GGA-PBEsol predicts that Cd2Ge3O8 (space group C2/m, #12) has a theoretical bandgap of 1.69 eV.

optB88-vdW predicts that Pt5AgSe (space group P4/mmm, #123) has a theoretical bandgap of 0.00 eV.

HSE06 hybrid DFT gives rutile molybdenum(IV) oxide (space group P42/mnm, #136) (-1.5% (110) biaxial strain) a theoretical bandgap of 0.00 eV.

HSE06 hybrid DFT predicts that Nb2Se3 (space group P21/m) (+4.5% shear strain between [001] and [010]) has a theoretical bandgap of 0.00 eV. As measured, unstrained Nb2Se3 (P21/m) has a band gap of 0 eV (a metal, no gap).

rev-vdW-DF2 predicts that Nb5Se4 (space group I4/m) (+0.75% shear strain between [001] and [100]) has a theoretical bandgap of 0.00 eV. Measurements on unstrained Nb5Se4 (I4/m) find a band gap of 0 eV (a metal, no gap).

r2SCAN meta-GGA predicts that Cd2SnS3 (space group C2/c) has a theoretical bandgap of 0.00 eV.

GGA-PBEsol gives MgPb4Se5 (space group R-3m, #166) a theoretical bandgap of 0.15 eV.

GW (G₀W₀@r²SCAN) gives Ga8Se5S3 (space group P3m1, #156) (under 2 GPa pressure) a theoretical bandgap of 1.97 eV.

GGA-PBEsol predicts that Ag3AlGa2S6 (space group P31m, #157) (P31m configuration, 33% heteroatomic pairs) has a theoretical bandgap of 0.83 eV.

HSE06+D3(BJ) predicts that ZrTaSnS6 (space group Cm) has a theoretical bandgap of 0.00 eV.

GGA-PBEsol gives Sc3Rh2Pt (space group P4/mmm, #123) ((001) in-plane biaxial strain of -3%, no out-of-plane cell relaxation) a theoretical bandgap of 0.00 eV.

SCAN predicts that BaIr (space group R-3m, #166) has a theoretical bandgap of 0.00 eV.